DFT results

crystal; symmetry; case; method; computed electronic band gap [eV]; expt.
Cu3AgSi2Se6; P1; -; HSE; 0.53; -
Zr2PtGa2; P4/mbm; (100) surface, 13.0 Å film; HISS; 0.00; -
ZnCd3Ta2N6; C2/m; -; GGA-PBEsol; 0.94; -
dihafnium silicide (10-10) surface; P-62m; film thickness 6.3 Å; HSE; 0.00; -
Ti3Rh3Pt3CuPd2; P-1; -; HISS+SOC; 0.00; -
Rb4Au2O (010) surface; C2/m; film thickness 6.5 Å; HISS+SOC; 1.97; -
Mn2AlGa5; C222; -; HISS; 0.00; -
Ga2SbAs; Cmmm; -; PBEsol+D3(BJ); 0.00; GaAs0.5Sb0.5 (alloy, F-43m): band gap = 0.81 eV
LaZn2GaGe; Imm2; (100) surface, 8.5 Å film; HSE; 0.00; -
Y2Pt6P (0001) surface; R-3m; film thickness 22.7 Å; HSE03; 0.00; -
Ag2AuVS4 (100) surface; I-42m; film thickness 11.1 Å; HSEsol+SOC; 1.10; -
PdPtSi2S6; Cm; -; HSE; 2.34; -
TlHgCl3 (010) surface; Pnma; film thickness 6.4 Å; HSE; 4.20; bulk TlHgCl3 (Pnma): band gap = 2.74 eV (single crystal, 292 K, optical absorption edge)
Ni8SiGe7; R3; -; r²SCAN; 0.00; -
ScVIr6; P4/mmm; -; PBEsol+DMFT; 0.00; -
Be2CdSe3; Fdd2; -; GLLB-SC; 3.76; -